Task: estimate the PBE result for fcc La.
Answer: elastic stiffness coefficient c44 20.12 GPa, ν_VRH 0.246, speed of sound (longitudinal, polycrystalline) 2.686 km s⁻¹, polycrystalline transverse sound velocity 1.558 km s⁻¹ and elastic Debye temperature θD 155.1 K
In experiments on La (Fm-3m), the C44 is 18 GPa (fcc, single crystal, 298 K, metastable fcc phase), the Poisson's ratio is 0.28 (fcc, polycrystal, derived from measured elastic moduli) and the Debye temperature is 142 K (β, fcc). In experiments on La (α, P63/mmc), the longitudinal speed of sound is 2770 m/s and the transverse speed of sound is 1540 m/s.

Task: estimate the WC result for a freestanding sheet of TiSSe (+1.5% in-plane uniaxial strain perpendicular to the shortest lattice vector).
Answer: density of states N(E) averaged over approximately EF ± 0.2 eV 0.250 states/eV per atom

Task: estimate the PBEsol result for Hf3N2 (R3m) (ε_biax = -0.8% in the (10-10) plane).
Answer: density of states N(E) averaged over approximately EF ± 0.2 eV 0.577 states/eV per atom, strain energy Es 2.305 meV per atom and mean in-plane normal stress in the tension-positive convention -3.556 GPa

Task: estimate the PET-OMAD-S (machine-learned potential) result for In2AlN3 (P-3m1).
Answer: ΔEf -0.24 eV atom⁻¹

Task: estimate the PBEsol result for PdCoGeSi (Pm).
Answer: V/N 13.5 A^3/atom

Q: What does WC give for KBaTi2O6 (P4/mmm) (remark: doubtful: it includes the strain energy of another functional's geometry)?
A: The ΔEf is -2.89 eV atom⁻¹.

Q: What does SevenNet-l3i5 (machine-learned potential) give for AgLaNCl (R3m) (ε_biax = +1% in the (0001) plane)?
A: The V/N is 21.3 A^3/atom.

Task: estimate the PBE result for HfZr2GeO8 (I-4).
Answer: density 6.964 g/cm3, mean NN distance 1.955 angstrom, lattice parameter along the a axis 5.035 angstrom, c-axis lattice parameter 10.56 angstrom and mean Ge-site bond distance (CN = 4) 1.798 angstrom

Task: estimate the PET-MAD-S 1.6 (machine-learned potential) result for Cd3ZnS3Se (Pm).
Answer: frequency of the lowest Γ-point optical mode (negative values denote imaginary frequencies) 41.32 1/cm

Q: What does HSE06@PBE give for HfZr2SiO8 (P-42m) (at 7.5 GPa)?
A: The calculated Eg^dir is 6.066 eV.

Task: estimate the PBEsol result for hexagonal perovskite CsMgCl3 (ε_biax = +1% in the (0001) plane).
Answer: calculated Eg^dir 4.898 eV
When unstrained CsMgCl3 (P63/mmc) is measured, the band gap is 8.5 eV.

Q: What does PBE+U give for Eu2Pt2Sn (P4/mbm)?
A: The magnetic moment is 2.83 Bohr magnetons per atom.

Task: estimate the GFN1-xTB (tight binding) result for alpha-Ti (+2.4% (0001) biaxial strain, out-of-plane dimension fixed).
Answer: frequency of the lowest Γ-point optical mode (negative values denote imaginary frequencies) 150.0 1/cm

Q: What does PBE+D3(BJ) give for wurtzite AlN (P6_3mc)?
A: The static dielectric constant ε0 is 8.5.
When it is measured, the static permittivity is 8.9 (at 1 GHz).

Q: What does EAM (force field) give for CoPt2Ni (Cmmm)?
A: The frequency of the lowest Γ-point optical mode (negative values denote imaginary frequencies) is 45.34 1/cm.

Task: estimate the LDA result for SiGe3 (C2/m).
Answer: V/N 21.8 A^3/atom

Q: What does PBE0@PBE give for GeTeO4 (Cmmm) (fixed SnTeO4 cell)?
A: The calculated Eg^dir is 2.771 eV.

Q: What does PBE give for InGaSeTe (P3m1)?
A: The density of states N(E) averaged over approximately EF ± 0.2 eV is 0.309 states/eV per atom and the average Fermi velocity is 6.395 10⁵ m/s.

Q: What does mBJ give for MgZnO2 (R-3m) (-1.5% uniaxial strain along [11-20])?
A: The calculated Eg^dir is 4.121 eV.
Experimentally, MgZnO2 (alloy, P63mc) has a band gap of 4.5 eV (film).

Q: What does GFN1-xTB (tight binding) give for 3R-WS2 (R3m)?
A: The V/N is 16.9 A^3/atom.
Measurements on it find a volume of 17.74 Å³/atom (diffraction).

Task: estimate the HSE06 result for cristobalite-like GeSe2 (I-42d).
Answer: calculated band gap 2.01 eV
Measurements on GeSe2 (amorphous) find an optical gap of 2.2 eV (optical absorption).

Q: What does optB86b-vdW give for AgMg2GaSe4 (Pmn2_1) (ε_biax = +2.4% in the (010) plane)?
A: The CBM effective mass is 0.14 m_e.

Task: estimate the r²SCAN result for HfZrTi2O8 (Cmm2) (+1% uniaxial strain along [100]) (remark: doubtful).
Answer: CBM effective mass 3.27 m_e

Task: estimate the PBE+D3(BJ) result for BiVS4 (P2/m) (ε_biax = +2% in the (100) plane) (remark: doubtful).
Answer: max. atomic spin moment ms 0.312 μB